Simulation summary

[DFT-HSE06] D019 InNi₃ (remark: doubtful): formation energy from the elements = -0.13 eV per atom [lab value: formation enthalpy = -46.93 kJ/mol (298.15 K, experimental value quoted from Schmid)]
[DFT-PBEsol] Al₂Se₅ (space group No. 87): formation energy from the elements = -0.56 eV per atom
[AM05] Mg3Se2Te (space group Imm2): formation energy from the elements = -1.05 eV per atom
[WC] Y5Si2O12 (space group C2/m) (remark: doubtful: it includes the strain energy of another functional's geometry): formation energy from the elements = -3.39 eV per atom